With r²SCAN, we obtain for orthorhombic BaGaF5 (P2_12_12_1) a formation energy per atom of -3.53 eV/atom.
Experiment gives CdI2 (P3m1) a volume of 35.48 Å³/atom (diffraction). Calculations on 2H-cadmium(II) iodide (P-3m1) with r²SCAN+rVV10 yield a V/N of 35.9 Å³ per atom.
Calculations on tetragonal Fe3Pt4Cu (P4/mmm) with GGA-PBEsol yield a phonon-limited resistivity along the most conductive direction at 300 K of 4.52 micro-ohm cm, an average phonon-limited current spin polarization of 89 %, an absolute value of the average spin polarisation of the phonon-limited current of 89 % and a largest phonon-limited transport spin polarisation along any direction of 91 %.
Calculations on ZnSc2S4 thiospinel with HSE yield a formation energy per atom of -1.81 eV/atom.
Calculations on the (310) tetragonal Y2MgGa2 surface (P4/mbm) with r²SCAN yield a vacuum work function of 3.67 eV.
With r²SCAN, we obtain for the (010) monoclinic Li5TaO5 surface (C2/m) an E_surf of 0.72 J m⁻².
With r²SCAN, we obtain for the (21-31) surface of NaMo6Se8 (R-3) an E_surf of 0.42 J m⁻².
With r²SCAN+U, we obtain for monoclinic Pr2NiMnO6 (P2_1/c) a formation energy per atom of -2.78 eV/atom.
Calculations on the (010) orthorhombic CsAuP surface (Cmce) with r²SCAN+rVV10 yield an E_surf of 0.29 J m⁻².
Calculations on rhombohedral Ga3O3(PO4) (R3m) with the Bethe-Salpeter equation for an X-ray absorption spectrum (on r²SCAN's bands) yield a BSE absorption cross-section at the first O K-edge peak of 2.39 Mb.
Calculations on orthorhombic Cr2O(PO4) (Pnma) with r²SCAN+U yield a shear elastic modulus of 78 GPa and a Young's modulus of elasticity of 201 GPa.
With r²SCAN, we obtain for the (10-1) surface of Cu2Ta4O11 (C2/c) an E_surf of 1.08 J m⁻².
With r²SCAN, we obtain for Pt6Si5 (P21/m) a net magnetization of 0.00 μB per atom.
Calculations on monoclinic Cd2Sn2AsP3 (C2) with HSE yield a lattice thermal conductivity along the most conductive direction at 300 K from the Boltzmann transport equation with HSE06 of 15.85 W/m·K.
Calculations on rhombohedral PrGeO (R-3m) with G0W0@r²SCAN (remark: 4f levels left out) yield a theoretical minimum direct G0W0 band gap without excitonic effects of 1.42 eV.
With r²SCAN, we obtain for orthorhombic MoFeSi (Pnma) a ρ × λ of 25.4 10⁻¹⁶ Ω m², a best-axis ρλ product of 15.1 10⁻¹⁶ Ω m², a highest ρλ among the transport axes of 61.2 10⁻¹⁶ Ω m² and a current spin polarisation (positive for majority spin) of 0.00 %.
With r²SCAN, we obtain for orthorhombic Gd3YV4O16 (C222) a bulk modulus B of 135 GPa.
Calculations on the (210) orthorhombic HfTaAs surface (Pnma) with r²SCAN yield a vacuum work function of 4.02 eV.
With r²SCAN+rVV10, from the optical spectrum, we obtain for Y5InTe4 (I4/m) a plasma frequency of the conduction electrons of 3.50 eV.
Calculations on hexagonal Ti5Al3C (P6_3/mcm) (wavelength: 633, thickness: 10) with GGA-PBEsol yield a plasma energy (minimum over polarisation directions) of 2.02 eV, a plasma frequency anisotropy ωp,mid/ωp,max along the principal axes of 0.41, a reflectance R at λ = 633 nm of 54 %, a plasmonic figure of merit −ε′/ε″ at 633 nm of 0.00, a lightness index L* of 80 and an a* of -4.
Calculations on the (010) orthorhombic IrAsS surface (Pca2_1) with r²SCAN yield an E_vac − E_VBM of 5.59 eV.
With r²SCAN, we obtain for monoclinic LiNd2S3 (C2/m) a reflectance difference between polarizations at 633 nm of 4 points, an imaginary part of the interband dielectric function averaged over 800–2500 nm of 1.2, a ⟨σ_abs⟩/V over the 700–1350 nm band for a small sphere in H₂O of 28.6 μm² per μm³ and a ⟨σ_abs⟩/V over the 400–700 nm band for a small sphere in H₂O of 4.3 μm² per μm³.
With r²SCAN, we obtain for ThRe2Al10 (Cmcm) an rms group velocity of electrons at the Fermi energy of 2.50 10⁵ m/s, a ħω_p,a of 2.11 eV, a b-axis plasma frequency of 2.09 eV and a plasma energy along the c direction of 2.50 eV.
In experiments on Ag2V4O11 (C2/m), the volume is 12.13 Å³/atom (diffraction). With r²SCAN+D4, we obtain for ε-silver vanadium oxide a V/N of 11.8 Å³ per atom.
Calculations on rhombohedral HgZnO2 (R-3m) with HSE yield a heavier-carrier mean m* from HSE06 of 1.229 m_e.
Calculations on tetragonal NaAgGa2O4 (I-4) with r²SCAN yield an aa component of the lattice thermal conductivity tensor at 300 K (BTE with r2SCAN force constants) of 3.49 W/m·K, a BTE-calculated b-direction phonon thermal conductivity κph at 300 K in r2SCAN of 3.49 W/m·K, a r2SCAN BTE lattice thermal conductivity along c at 300 K of 2.96 W/m·K, a MFP below which phonons contribute 50% of κ_lat at 300 K (r²SCAN, BTE) of 26.0 nm, a lattice contribution to the thermal conductivity at 300 K (directional average, single isotope per element, r2SCAN + BTE) of 3.32 W/m·K and a r2SCAN BTE 4ph share of heat-carrying phonon scattering at T = 300 K of 17.0 %.
With r²SCAN+rVV10, we obtain for orthorhombic LiGeNbO5 (Pnma) a bulk modulus B of 109 GPa.
Calculations on ZnAlON (P3m1) with r²SCAN yield a theoretical minimum direct band gap of 2.84 eV.
With r²SCAN, we obtain for Rb2AlH2F3 (Cmmm) a V/N of 18.0 Å³ per atom.
With HSE06+D3, we obtain for rhombohedral Ho2GeBr2 (R-3m) (remark: 4f levels left out) a theoretical minimum direct band gap of 0.93 eV and a theoretical band gap including spin-orbit coupling of 0.38 eV.
Calculations on Ba3Sr5MnTi7O24 (Cm) with r²SCAN+U yield a formation energy per atom of -3.32 eV/atom.
In experiments on MnWO4 (P2/c), the electronic permittivity is 5.48 (monoclinic wolframite-type, single crystal, along b, 10 K, polarized infrared reflectivity). Calculations on MnWO4 (P2/c) with HSE06, on the structure from r²SCAN+U yield an ε∞ of 4.71.